formula & space group & system & method & theoretical band gap [eV] & observed \\
\hline
CaZn$_{3}$ & #221 & - & HSEsol & 0.00 & - \\
aluminum nitride & #225 & +2.4% shear strain between [110] and [001] & TPSSh & 5.46 & unstrained AlN (wurtzite, P63mc): band gap 6.23 eV (direct) \\
Ga$_{2}$Al$_{3}$As$_{5}$ & #160 & at 4 GPa & HSE06 hybrid DFT & 1.88 & - \\
In$_{3}$Ga$_{3}$As$_{4}$Bi$_{2}$ & #156 & - & r2SCAN meta-GGA & 0.00 & - \\
α-platinum dioxide & #164 & - & HSE06+D3 & 3.07 & PtO2 (P-3m1): band gap 1.8 eV (nanostructure, quoted from Jin et al.) \\
zirconium(IV) nitride & #166 & - & r2SCAN meta-GGA & 1.37 & Zr3N4 (phase not stated): band gap 2.2 eV (approximate value) \\
stannite-type Cu$_{2}$HgSiTe$_{4}$ & - & - & B1WC & 0.84 & - \\
tungsten diphosphide & #12 & +1.5% uniaxial strain along [100] & HSE06 hybrid DFT & 0.00 & unstrained WP2 (Cmc21): band gap 0 eV (a metal, no gap) \\
TiP-type zirconium monoarsenide & - & +5.4% shear strain between [11-20] and [0001] & WC & 0.00 & unstrained ZrAs (P63/mmc): band gap 0 eV (metallic, no gap) \\
ScPt$_{2}$ & #139 & - & BLYP & 0.00 & ScPt2 (Laves, Fd-3m): band gap 0 eV (a metal, no gap) \\
Mg3ZnSe4 & R-3m & at 7.5 GPa & DFT (PBEsol) & 0.90 & - \\
HfZrVN$_{3}$ & #156 & on the lattice of HfZrTiN3 & HSEsol & 0.00 & - \\
Mn$_{2}$NiPt$_{9}$ & #164 & +2.4% biaxial strain in the (0001) plane & HSE06 hybrid DFT & 0.00 & - \\
MgPtPdAu & #47 & - & r²SCAN+D3(BJ)-ATM & 0.00 & - \\
Ca$_{5}$SSe$_{4}$ & #71 & - & DFT (PBEsol) & 1.89 & - \\
SrCuTeF & #129 & - & r²SCANh & 2.51 & - \\